Calculated properties

Calculations on Mg₃PtZn₃Ge₂ [P-62m] with r2SCAN+rVV10 yield an E_f of -0.32 eV/atom.
Calculations on CoMn₃Ni₄ [P4/mmm] ([110] axis strained uniaxially by +0.8%) with BLYP (remark: not the ground state) yield a magnetization M of 0.97 μB per atom.
With HSE06, we obtain for ordered Ga₀.₅Al₀.₅P₀.₂₅As₀.₇₅ [Fmm2] ((001) in-plane biaxial strain of -0.75%) a calculated electronic band gap of 1.93 eV.
Calculations on Ag₃Al [Cmmm] with r²SCAN yield a wavenumber of the lowest-lying optical phonon at the Brillouin zone centre (negative if imaginary) of 35.65 cm⁻¹, a λ of 0.312 and a mean free path of electrons at 300 K of 18.26 nm.
Calculations on RbBa₂SbO [P4/mmm] (constrained to the KBa₂SbO lattice) with HSE06 yield an average distance from each atom to its closest neighbor of 2.888 angstrom and a mean bond length between the Rb site and its 2 nearest neighbours of 2.636 angstrom.
With BEEF-vdW, we obtain for La₃YIn₂Se₃S₃ [Cm] an atomic volume of 28.4 Å3/atom.
With PBEsol, we obtain for Ag₅In [P-62m] a wavenumber of the lowest-lying optical phonon at the Brillouin zone centre (negative if imaginary) of 71.11 cm⁻¹.
Calculations on Ca2FeO3 [Immm] with r²SCAN (remark: doubtful) yield a polycrystalline shear modulus in the Voigt-Reuss-Hill approximation of 64.01 GPa, a Hill-averaged Young's modulus of 157.9 GPa, a largest local magnetic moment (spin contribution) of 3.432 μ_B, a VRH Poisson's ratio of 0.234, an isotropic aggregate VP of 6.803 km s⁻¹ and a transverse acoustic velocity vT in polycrystalline form of 4.010 km s⁻¹.
Calculations on AuIrO₂ [P6₃/mmc] with HSE06 yield an atomic volume of 13.0 Å3/atom.
With LDA, we obtain for rhombohedral LaFeO3 [R-3c] a density of electronic states g(E) within roughly 0.2 eV on either side of the Fermi level of 0.703 states/eV per atom, a near-EF spin polarization of -61.81 % and a largest local magnetic moment (spin contribution) of 2.771 μ_B. Experimentally, LaFeO3 (orthorhombic perovskite, Pnma) has an ordered moment of 4.6 μB (for Fe).
Calculations on LiCu₃ [Pm-3m] (sheared by +2.4% between the [110] and [001] axes) with r²SCAN (remark: doubtful) yield an avg. Fermi velocity vF of 7.669 10⁵ m/s.
Calculations on CrHfWN₃ [P3m1] with PBEsol yield a density of electronic states g(E) within roughly 0.2 eV on either side of the Fermi level of 0.433 states/eV per atom, a polycrystalline shear modulus in the Voigt-Reuss-Hill approximation of 186.1 GPa, a Hill-averaged Young's modulus of 468.9 GPa, a C11 of 605.0 GPa, a C12 of 173.2 GPa and a C13 of 168.5 GPa.
Calculations on Cs₂MgH₄ [I4/mmm] with r²SCAN yield a unit-cell edge length a of 4.292 angstrom, a lattice parameter c of 14.85 angstrom, a mass density of 3.571 g cm⁻³, an average distance from each atom to its closest neighbor of 2.313 angstrom, a minimum first-shell distance around Mg of 1.938 angstrom and a longest Mg–neighbour distance in the first coordination sphere of 2.146 angstrom. As measured, it has a = 4.326, c = 14.76 Å (X-ray and neutron powder diffraction at ambient conditions).
Calculations on Ca₃LaY₃O₉ [R3] with MACE-MPA-0+D3(BJ) (machine-learned potential) yield a bulk modulus B0 of 104 GPa.
Calculations on In₃Al₃As₃N₂Sb [Cm] with r²SCAN yield an atomic volume of 21.3 Å3/atom.
With HSE06, we obtain for Zn₂CdAl₃Bi₃Te₃ [Cm] a calculated electronic band gap of 0.85 eV.